Compound & Space group & Case & Theory & Mean atomic volume [Å^3/atom] & lab value \\
\hline
Pt3HgIn2 & P4/mmm & +1.5% biaxial strain in the (001) plane & PET-OMAD-S (machine-learned potential) & 17.3 & - \\
In$_{3}$Al$_{2}$N$_{2}$As$_{3}$ & R3m & - & PBEsol & 20.5 & - \\
CsRb2PO4 & I-42m & - & r2SCAN & 20.5 & - \\
pyrochlore Bi$_{2}$Sn$_{2}$O$_{7}$ & Fd-3m & +2% (110) biaxial strain & HSE06 & 13.9 & - \\
Ni$_{9}$SbSn$_{2}$ & P4/mmm & - & PBEsol & 12.4 & - \\
H2HgF4 & C2/m & - & r2SCAN+D3(BJ) & 11.1 & - \\
LaFCl$_{2}$ & P6$_{3}$/mmc & - & rev-vdW-DF2 & 24.0 & - \\
Ba2Au6Tl5In & Pm & - & PET-MAD-S 1.6 (machine-learned potential) & 26.3 & - \\
V-Pd-Au compound VPd$_{6}$Au$_{2}$ & C2/m & - & r2SCAN & 15.4 & - \\
FeB-type TiB & - & +2.4% (010) biaxial strain & CHGNet 0.3.0 (machine-learned potential) & 11.0 & unstrained TiB (Pnma): volume = 10.67 Å³/atom (diffraction) \\
SiO2 & I41/amd & started as I41/amd & r2SCAN+D3(BJ)-ATM & 19.9 & SiO2 (P3221): volume = 13.03 Å³/atom (diffraction) \\
Bi$_{4}$GeSe$_{3}$ & P2/c & - & PBEsol & 27.0 & - \\
U-Re-Os-Al compound U$_{4}$ReOsAl$_{6}$ & P-3m1 & - & PET-OMat-S (machine-learned potential) & 18.2 & - \\
Y-Pt-Au-In compound Y$_{3}$Pt$_{2}$AuIn$_{3}$ & P-62m & - & PBEsol & 21.4 & - \\
TlSe-type InGaTe2 & I4/mcm & -3% biaxial strain in the (100) plane & MACE-MPA-0 (machine-learned potential) & 30.5 & - \\
Hf-Mn-Co-Pt compound HfMnCoPt & Pmmm & +0.5% (001) biaxial strain & PBEsol & 14.4 & - \\
rubidium tantalum niobium oxide Rb$_{2}$TaNbO$_{6}$ & Imm2 & - & PBEsol & 13.3 & - \\
antiperovskite Ba$_{3}$SnO & Pm-3m & +3% (001) biaxial strain & PBEsol & 32.6 & unstrained Ba3SnO (Pm-3m): volume = 32.34 Å³/atom (diffraction) \\
WMo2VSe8 & P3m1 & - & rVV10 & 21.3 & - \\
Rb2TeSeS4 & P1 & -1.2% uniaxial strain along [001] & PET-OMat-S (machine-learned potential) & 33.0 & - \\
Fe-Co-Pt compound FeCoPt$_{2}$ & P4/mmm & - & PBEsol & 13.2 & - \\
V$_{3}$GeN & Cmcm & - & PET-OMat-S (machine-learned potential) & 12.0 & - \\
C8H5BrN4 & P-1 & at 3 GPa & SevenNet-l3i5+D3(BJ) (machine-learned potential) & 9.5 & - \\
SeOI$_{2}$ & Pmmn & - & rev-vdW-DF2 & 29.8 & - \\
Ba$_{3}$Ge$_{2}$Si$_{2}$ & Immm & - & PBEsol & 28.5 & - \\
NaTlAu2I4 & I222 & - & PBEsol & 35.0 & - \\
NaF$_{2}$H & R-3m & - & PET-MAD-S 1.6 (machine-learned potential) & 11.7 & volume = 11.98 Å³/atom (diffraction) \\
Ga-Pb-Bi compound GaPbBi$_{2}$ & Fm-3m & - & HSE06 & 28.7 & - \\
Sr-Pt-Cu compound Sr$_{2}$PtCu & P6$_{3}$/mmc & +3% (0001) biaxial strain & HSE06 & 34.1 & - \\
NbMo$_{3}$SSe$_{7}$ & Pm & - & rev-vdW-DF2 & 20.4 & - \\
Zr-Ir-Au compound ZrIr$_{2}$Au & P4/mmm & -2% uniaxial strain parallel to [001] & PET-OMAD-S (machine-learned potential) & 15.7 & - \\
C3H20N4S10 & Fmm2 & at 1.5 GPa & r2SCAN+D3(BJ) & 12.3 & - \\